Formula & Space group & Case & Method & Result & experimental value \\
\hline
MgLa$_3$Ru & Pm-3m, No. 221 & in the MgLa$_3$Fe lattice & WC & density of states within about 0.2 eV of the Fermi level 0.973 states/eV per atom & - \\
BaTi2O5 & Pnma & +0.75% biaxial strain in the (100) plane & MACE-MPA-0 (machine-learned potential) & volume 14 Å³ per atom & unstrained BaTi2O5 (C2): volume 12.70 Å³/atom (293 K, diffraction) \\